Simulation summary

## In1 Li1 S2 (P-4m2)
LDA results
energy of formation: -1.0 eV/atom

## rock-salt TiN (Fm-3m), +2.4% shear strain between [001] and [110]
LDA results
density of states within about 0.2 eV of the Fermi level: 0.414 states/eV per atom
mean Fermi velocity: 7.088 10⁵ m/s

## P2 Sn1 Zn1 (P-4m2), P = 8 GPa
HSE06 results
calculated smallest direct gap: 1.767 eV
experiment: P2 Sn1 Zn1 (I-42d) at ambient pressure: band gap 1.66 eV

## Cd1 Mg1 S3 Zn1 (R3m)
optB88-vdW results
mean electron mass: 0.18 m_e

## MoNi5 (Cmmm)
BLYP results
density of states within about 0.2 eV of the Fermi level: 0.886 states/eV per atom

## Ge1 Pt1 Si1 (F-43m)
PBEsol results
lowest optical phonon at the zone centre (negative if imaginary): 89.43 cm⁻¹

## As2 Ba1 O11 Ta2 (R-3m)
r2SCAN+SOC results
calculated band gap: 3.2 eV

## Au2 Sn1 Te4 Zn1 (I-4)
LDA results
volume: 30 Å³/atom

## Mg1 Se2 Zn1 (R-3m)
AM05 results
volume: 19 Å³/atom

## Ga2 Ta1 V1 (Amm2), +1.6% equibiaxial strain in (001), other strain components zero
r2SCAN results
remark: without LO-TO splitting
top optical phonon: 294 cm-1

## In1 S1 Sc3 (Pm-3m)
PET-MAD-S 1.6 (machine-learned potential) results
bulk modulus: 81 GPa

## Cu1 Fe1 Zn6 (P4/mmm)
PBEsol results
remark: not the ground state
bulk modulus: 123 GPa

## Lu4 O4 S3 (Amm2)
r2SCAN+D3(BJ) results
lowest optical phonon at the zone centre (negative if imaginary): 85.73 cm⁻¹
mean electronic relative permittivity: 5.850
long-wavelength refractive index (mean over directions): 2.419

## Co1 Cu2 Ni1 (I-4m2)
LAK results
density of states within about 0.2 eV of the Fermi level: 0.916 states/eV per atom
mean Fermi velocity: 2.858 10⁵ m/s
spin polarisation near the Fermi level: -69.98 %
largest spin moment on one atom: 2.015 μB

## Al6 Ca1 Pd1 (P4/mmm), (001)-plane biaxial strain: -1.6%
HSE06 results
remark: without LO-TO splitting
top optical phonon: 408 cm-1

## TiMnTe4 (P-3m1), at 1.5 GPa
r2SCAN results
net moment: 0.5 μB/atom

## Ag1 Cu1 (P-3m1)
PBEsol results
bulk modulus: 134 GPa

## Al4 Cu2 Rh1 (Cmmm)
r2SCAN results
density of states within about 0.2 eV of the Fermi level: 0.228 states/eV per atom

## As2 In4 N1 Sb1 (Pm)
r2SCAN+D3(BJ)-ATM results
volume: 26 Å³/atom

## Rb2In2SiGe3O12 (P1)
r2SCAN results
volume: 14 Å³/atom

## NbAu2 (I4/mmm)
PBEsol results
elastic constant C13: 165.5 GPa
elastic constant C33: 246.8 GPa
elastic constant C44: 80.06 GPa
Poisson's ratio (Hill average): 0.371
longitudinal speed of sound in a polycrystal: 4.031 km/s
transverse speed of sound in a polycrystal: 1.827 km/s

## Se6 Sn1 W2 (C2/m)
r2SCAN+rVV10 results
energy of formation: -0.5 eV/atom

## Cd5 Mg1 S6 (Cm), (010)-plane biaxial strain: -1.2%
r2SCAN+rVV10 results
energy relative to the unstrained cell: 1.913 meV/atom
mean in-plane stress, positive in tension: -1.030 GPa

## Li1 Sb1 Sn1 (P3m1)
vdW-DF-C09 results
remark: doubtful: it relaxed to a cell whose proportions differ from the given one's by over 8%; without LO-TO splitting
top optical phonon: 221 cm-1

## HfGe (P63/mmc), started as wurtzite
PBEsol results
remark: doubtful
phonon-limited resistivity at 300 K: 27 μΩ cm
experiment: HfGe (Pnma): resistivity 160 μΩ cm (polycrystal, 293 K, four-probe)

## S1 Te1 Zn2 (P-4m2)
PET-OMat-S (machine-learned potential) results
energy of formation: -0.6 eV/atom

## In1 Si1 Sr2 (Amm2)
MS2 results
energy of formation: -0.4 eV/atom

## Hf1 S2 (R-3m)
rVV10 results
lowest optical phonon at the zone centre (negative if imaginary): 134.5 cm⁻¹
mean lattice thermal conductivity at 300 K: 9.284 W/(m K)
lattice thermal conductivity across the c axis at 300 K: 12.70 W/(m K)
mean lattice thermal conductivity at 300 K with a single isotope of each element: 9.327 W/(m K)

## Cd2 Hg1 S1 Se3 Zn1 (Pmm2)
r2SCAN results
calculated band gap: 0.6 eV

## Cs2 F6 Li1 Rb3 (C2)
r2SCAN results
mean electron mass: 0.57 m_e

## Rh1 Ru3 Sn8 (P422), (100)-plane biaxial strain: +1%
HSEsol+SOC results
volume: 19 Å³/atom

## Mo2 Nb1 Ti1 (Fm-3m)
optB88-vdW results
remark: doubtful: it includes the strain energy of another functional's geometry
energy of formation: -0.1 eV/atom